DFT results

compound; symmetry; system; theory; average volume per atom [Å3/atom]; observed
TaReTe4; P-3m1; at 6 GPa; rev-vdW-DF2; 23.4; -
fluorite-type MgF₂; -; at 4 GPa; MACE-MPA-0 (machine-learned potential); 9.9; MgF2 (P42/mnm) at ambient pressure: volume = 10.87 Å³/atom (diffraction)
Sr2HfTiO6; Pmm2; -; PET-OMat-S (machine-learned potential); 13.4; -
tetragonal Co₂ZrPt₂; I4/mmm, no. 139; -; PBEsol; 15.3; -
GeNi2O4; I-42m; -; PBE; 13.2; -
orthorhombic SrMgHfZrO₆; Pmm2, no. 25; -; PBEsol; 14.0; -
rhombohedral Hg₂STe; R3m, no. 160; +1.5% uniaxial strain along [11-20]; Stillinger-Weber (force field); 29.1; -
SrGa2; P6/mmm; -; PBEsol; 25.0; -
trigonal Ni₂AgInBi; P3m1, no. 156; -; SevenNet-0 (machine-learned potential); 18.8; -
CaCdZn10; P6/mmm; +3.6% uniaxial strain along [11-20]; r2SCAN; 16.8; -
TiTa; P-3m1; -; PET-OMAD-S (machine-learned potential); 17.5; -
cubic La₂FeZrS₆; Fm3̄m, no. 225; -; MACE-MPA-0 (machine-learned potential); 21.6; -
C; Fd-3m; -; CHGNet 0.3.0 (machine-learned potential); 5.7; volume = 5.67 Å³/atom (293 K, diffraction)
AuInSn; Amm2; -2% uniaxial strain along [001]; r2SCAN; 24.3; -
SrCaTi2O6; P4/mmm; at 5 GPa; PBE; 11.6; -
wurtzite AlSb; P6₃mc, no. 186; -; SevenNet-0 (machine-learned potential); 30.3; AlSb (F-43m): volume = 28.86 Å³/atom (diffraction)